{"compound": "ZrTiSi4", "space_group": "Pmma", "method": "r2SCAN+D3(BJ)", "volume [Å³/atom]": 15.2}
{"compound": "Y2WO6", "space_group": "P4_2/mnm, No. 136", "system": "substitutional niobium impurity at the tungsten site, 1/4 substitution", "method": "N12", "remark": "doubtful: the moment doesn't fit the electron count, so bands are partly filled on this k-mesh", "computed widest gap near the Fermi level [eV]": 2.694, "computed gap between filled and empty levels [eV]": 0.000}
{"compound": "La2AsSe", "space_group": "P4/mmm, No. 123", "method": "PET-MAD-S 1.6 (machine-learned potential)", "remark": "without LO-TO splitting", "top optical phonon [cm-1]": 159}
{"compound": "Ti4TaCo5", "space_group": "P4/mmm", "method": "r2SCAN meta-GGA", "lattice constant a [Å]": 3.008, "lattice constant c [Å]": 15.01, "density [g/cm³]": 8.157, "mean distance to the nearest neighbour [Å]": 2.595, "shortest distance between two atoms [Å]": 2.584}
{"compound": "Y3PdIn5", "space_group": "P31m, No. 157", "system": "neutral antisite yttrium on the indium sublattice (9-fold site), 27-atom host supercell, chemical potentials taken from the elemental phases", "method": "DFT (PBEsol)", "defect formation energy [eV]": 2.53}
{"compound": "Cs4RhO4", "space_group": "C2/m", "method": "r2SCAN meta-GGA", "onset of strong absorption (10 per μm) [eV]": 1.943, "reflectance at 589 nm [%]": 23.15, "refractive index at 589 nm": 2.612, "extinction coefficient at 589 nm": 0.740, "refractive index at 193 nm": 1.724, "extinction coefficient at 193 nm": 0.938}
{"compound": "A15 Mo3Ge", "space_group": "Pm-3n, No. 223", "system": "substitutional tungsten impurity at the molybdenum site, 1/24 substitution", "method": "DFT (PBEsol)", "substitution energy [eV]": 0.40}
{"compound": "Cd4ZnSe2Te3", "space_group": "R3m", "method": "PET-OMat-S+D3(BJ) (machine-learned potential)", "elastic constant C44 [GPa]": 12.04, "Poisson's ratio (Hill average)": 0.353, "longitudinal speed of sound in a polycrystal [km/s]": 3.341, "transverse speed of sound in a polycrystal [km/s]": 1.593, "elastic Debye temperature [K]": 170.0}
{"compound": "Ti5VC3N3", "space_group": "Pm", "system": "neutral Ti vacancy (next to 1 C and 5 N), 24-atom cell", "method": "DFT (PBEsol)", "density of states within about 0.4 eV of the Fermi level [states/eV per atom]": 0.290}
{"compound": "Y8C4Bi", "space_group": "C2/m, No. 12", "system": "neutral native yttrium interstitial, supercell of 26 atoms", "method": "r2SCAN meta-GGA", "largest shift of a host atom [Å]": 1.312}
{"compound": "RbTlI2(10-10) slab", "space_group": "R-3m, No. 166", "system": "slab thickness = 8.7 Å", "method": "optB86b-vdW", "remark": "doubtful: it includes the strain energy of another functional's geometry", "surface energy [J/m2]": 0.28}
{"compound": "VNi2Ge(010) slab", "space_group": "P2_1/m, No. 11", "system": "slab thickness = 3.8 Å", "method": "HSE06 hybrid DFT", "remark": "doubtful: it includes the strain energy of another functional's geometry", "surface energy [J/m2]": 1.74}
{"compound": "YInSe2(11-20) slab", "space_group": "R3m, No. 160", "system": "slab thickness = 6.1 Å", "method": "HISS", "ionization energy [eV]": 4.85}
{"compound": "Na3Sr3Sb2Bi", "space_group": "P-62m, No. 189", "method": "PET-OMat-S (machine-learned potential)", "elastic constant C44 [GPa]": 22.16, "Poisson's ratio (Hill average)": 0.243, "longitudinal speed of sound in a polycrystal [km/s]": 3.369, "transverse speed of sound in a polycrystal [km/s]": 1.962, "elastic Debye temperature [K]": 202.1}
{"compound": "Cd3SnSe4", "space_group": "P4/mmm, No. 123", "system": "neutral antisite selenium on the cadmium sublattice (site 1 of 2), 32-atom host supercell, chemical potentials taken from the elemental phases", "method": "DFT (PBEsol)", "defect formation energy [eV]": 1.64}
{"compound": "Zr2TaSi2(100) slab", "space_group": "P4/mbm, No. 127", "system": "slab thickness = 10.2 Å", "method": "vdW-DF-C09", "density of states within about 0.2 eV of the Fermi level [states/eV per atom]": 0.899}
{"compound": "Ga2AlN2P", "space_group": "Imm2", "method": "PET-MAD-S 1.6 (machine-learned potential)", "lowest optical phonon at the zone centre (negative if imaginary) [cm⁻¹]": 162.7}
{"compound": "MoPt2Ag(110) slab", "space_group": "P4/mmm, No. 123", "system": "slab thickness = 7.9 Å", "method": "HSE06 hybrid DFT", "computed band gap [eV]": 0.00}
{"compound": "CaMg2MnSe4", "space_group": "Fmmm, No. 69", "system": "substitutional bismuth impurity at the selenium site (next to 1 Ca, 4 Mg and 1 Mn), 1/16 substitution", "method": "r2SCAN+rVV10", "substitution energy [eV]": 3.56}
{"compound": "Ti3InN", "space_group": "Cmmm, No. 65", "system": "substitutional arsenic impurity at the nitrogen site, 1/6 substitution", "method": "DFT (PBEsol)", "density of states within about 0.4 eV of the Fermi level [states/eV per atom]": 0.691}
{"compound": "Ta3Al2", "space_group": "P4/mbm", "system": "(100) surface, 6.9 Å film", "method": "DFT-LDA", "density of states within about 0.2 eV of the Fermi level [states/eV per atom]": 0.801}
{"compound": "Zr2N2O(100) slab", "space_group": "C2/m, No. 12", "system": "slab thickness = 15.6 Å", "method": "BLYP", "electron affinity [eV]": 2.26}
{"compound": "VCr2Mn(110) slab", "space_group": "F-43m, No. 216", "system": "slab thickness = 10.0 Å", "method": "rMS-RPBEl", "remark": "doubtful: it includes the strain energy of another functional's geometry", "surface energy [J/m2]": 3.33}
{"compound": "SrGa5", "space_group": "P6/mmm", "method": "DFT-LDA", "remark": "doubtful: it includes the strain energy of another functional's geometry", "energy of formation [eV/atom]": -0.29}
{"compound": "Ir2Sn", "space_group": "Pnma, No. 62", "method": "r2SCAN meta-GGA", "volume [Å³/atom]": 16.0}
{"compound": "TiS2", "system": "sheet", "method": "r2SCAN meta-GGA", "electron affinity [eV]": 5.77}
{"compound": "Ni2VPO7", "space_group": "Cm, No. 8", "system": "substitutional palladium impurity at the nickel site, 1/6 substitution", "method": "DD-r2SCANH", "largest spin moment on one atom [μB]": 1.770}
{"compound": "OsHBr2Cl4", "space_group": "C2/m, No. 12", "method": "r2SCAN+D3(BJ)", "volume [Å³/atom]": 24.6}
{"compound": "Na3Ca3AlSb4", "space_group": "P63mc", "system": "neutral Na vacancy, 44-atom cell", "method": "DD-RSH-CAM", "computed widest gap near the Fermi level [eV]": 0.682, "largest spin moment on one atom [μB]": 0.068}
{"compound": "Pd7ZnAs2Te2", "space_group": "I4/mmm, No. 139", "system": "neutral palladium vacancy (6-fold site), 24-atom host supercell, chemical potentials taken from the elemental phases", "method": "r2SCAN+rVV10", "remark": "doubtful", "defect formation energy [eV]": 1.89}
{"compound": "Cs2Hg3Sn2S8", "space_group": "P-1, No. 2", "method": "r2SCAN+D3(BJ)-ATM", "energy of formation [eV/atom]": -0.73}
{"compound": "low-temperature triclinic IrTe2(100) slab", "system": "slab thickness = 9.1 Å", "lab value": "IrTe2 (P-3m1): work function 5.3 eV (single crystal, (001) face, 298 K, photoemission secondary-electron edge)", "method": "DFT (PBEsol)", "work function [eV]": 4.84}